How well do first-principles methods describe NaSnAs (P63mc)?

### Lattice constant a
| source | value | notes |
|---|---|---|
| r2SCAN | 4.031 Å | calculated |
| PBEsol | 4.003 Å | calculated |
| r²SCAN+D3(BJ) | 4.009 Å | calculated |
| measured | 4.015 Å | single crystal, 300 K, single-crystal X-ray diffraction |

### Direct gap
| source | value | notes |
|---|---|---|
| PBE | 0.40 eV | calculated |
| rev-vdW-DF2 | 0.39 eV | calculated |
| r²SCAN+D3(BJ) | 0.88 eV | calculated |
| r2SCAN | 0.85 eV | calculated |
| GW (G0W0@PBE) | 0.94 eV | calculated |
| SCAN | 0.82 eV | calculated |
| PBEsol+D3 | 0.56 eV | calculated |
| TASK | 1.60 eV | calculated |
| TM | 0.69 eV | calculated |
| PBEsol | 0.50 eV | calculated |
| HSE06@PBE | 1.06 eV | calculated |
| mTASK | 1.81 eV | calculated |
| HSE06 | 1.00 eV | calculated |
| MN15 | 2.26 eV | calculated |
| measured | 0.76 eV | smallest direct gap, powder, diffuse reflectance |

### Lattice constant c
| source | value | notes |
|---|---|---|
| r2SCAN | 11.63 Å | calculated |
| PBEsol | 11.66 Å | calculated |
| r²SCAN+D3(BJ) | 11.43 Å | calculated |
| measured | 11.766 Å | single crystal, 300 K, single-crystal X-ray diffraction |

### Band gap
| source | value | notes |
|---|---|---|
| PBEsol+D3 | 0.16 eV | calculated |
| r2SCAN | 0.54 eV | calculated |
| HSEsol | 0.71 eV | calculated |
| MN15 | 1.75 eV | calculated |
| G0W0 with spin-orbit coupling | 0.94 eV | calculated |
| rev-vdW-DF2 | 0.18 eV | calculated |
| HSE06 | 0.65 eV | calculated |
| TASK | 1.21 eV | calculated |
| r²SCAN0 | 1.46 eV | calculated |
| SCAN | 0.51 eV | calculated |
| PBEsol | 0.21 eV | calculated |
| PBE | 0.22 eV | calculated |
| GW (G0W0@r²SCAN) | 1.00 eV | calculated |
| GW (G0W0@PBE) | 0.57 eV | calculated |
| measured | 0.65 eV | powder, diffuse reflectance |